[DFT-PBEsol] FeNi4 (Immm, #71), (100) plane strained biaxially by -1.5%: lowest optical phonon at the zone centre (negative if imaginary) = 127.3 cm⁻¹
[PET-OMat-S (machine-learned potential)] Ca2YS3 (P-3m1), -1.5% uniaxial strain along [0001] (remark: without LO-TO splitting): top optical phonon = 297 cm-1
[DD-RSH-CAM] elpasolite Cs2LiLaCl6 (Fm-3m, #225): computed band gap = 8.23 eV
[r2SCAN0] AlN (R3m, #160), at 7.5 gigapascals: computed smallest direct gap = 7.084 eV; vs expt.: AlN (F-43m): smallest direct gap = 5.93 eV (film, spectroscopic ellipsometry)
[DFT-r2SCAN] Be2HgZnSe4 (P3m1, #156) (remark: without LO-TO splitting): top optical phonon = 545 cm-1
[PET-OMat-S (machine-learned potential)] Pb5SSe2Te2 (R-3m, #166): bulk modulus = 43 GPa
[MACE-MPA-0 (machine-learned potential)] Ta3MoRu4Au4 (Imm2, #44): energy of formation = -0.07 eV/atom
[DFT-r2SCAN] ScAl5N6 (P-4m2, #115), (110) plane strained biaxially by -0.8% (remark: without LO-TO splitting): top optical phonon = 860 cm-1